First-principles data

| Formula | Space group | System | experiment | Functional | Remark | Result |
|---|---|---|---|---|---|---|
| Zr3GaN | Cmcm | - | - | HSE | - | calculated bandgap energy 0.00 eV |
| tungsten cobalt nickel boride W4CoNiB4 | Pmmm, #47 | hydrogen at an interstitial site (H_i) | - | r²SCAN | - | change in total magnetic moment of the cell on adding one H atom 0.00 Bohr magnetons |
| AlIrCl6 | P2/c | - | - | HSE | - | calculated bandgap energy 3.74 eV |
| Cu2CdSiS4 | P-1 | - | - | r2SCAN+rVV10 | - | shear modulus μ 16 GPa; Young's modulus 42 GPa |
| AgMg2InO4 | P-3m1 | (11-21) surface | - | r²SCAN | - | surface energy γ 1.45 J m⁻² |
| intermetallic Ta4VW2Sn2 | I4/mmm, #139 | - | - | r²SCAN | - | shear modulus μ 46 GPa; Young's modulus 125 GPa |
| VAsO4 | Cmcm, #63 | (110)-oriented surface | - | r²SCAN | - | surface energy γ 0.25 J m⁻² |
| InMo3O6 | P-1 | - | - | r²SCAN | - | shear modulus μ 34 GPa; Young's modulus 87 GPa |
| NaSr4AuS4 | Cmcm | - | - | r²SCAN | with spin-orbit coupling | ΔE vs. competing phases 35 meV per atom |
| NiAs-type CuSn | - | (11-20)-oriented surface, slab: large | - | r²SCAN | - | Ead of H using r²SCAN -0.02 eV; r²SCAN adsorption energy of CO -0.75 eV; difference in adsorption energy (H minus CO) at the r2SCAN level 0.73 eV |
| ordered Ge0.75Si0.25O2 | P3_121, #152 | - | - | r²SCAN | - | mass density 3.88 g/cc; ΔE vs. competing phases 51 meV per atom; energy of cohesion 5.32 eV per atom |
| Ag8NbP7N16 | C2, #5 | (011)-oriented surface | - | r²SCAN | may be polar | surface energy γ 1.42 J m⁻² |
| sodium chromate (Na2CrO4) | Fddd, #70 | - | Na2CrO4 (Cmcm): volume = 13.84 Å³/atom (diffraction) | r²SCAN | - | average volume per atom 13.6 Å3/atom |
| ordered BeTe0.5Se0.5 | Pna2_1, #33 | (120)-oriented surface | - | r2SCAN+rVV10 | - | surface energy γ 0.57 J m⁻² |
| intermetallic Ti2V5W2Cd5 | P4/mmm, #123 | - | - | r²SCAN | - | maximum local magnetic moment 0.67 Bohr magnetons; magnetization 0.00 T; modulus of the electron spin polarization P(EF) 0.00 %; energy advantage of parallel spin alignment over the best alternative arrangement -5 meV per magnetic atom |
| strontium germanide Sr5Ge2 | C2/c, #15 | - | - | r²SCAN | - | magnetic moment 0.00 μB/atom |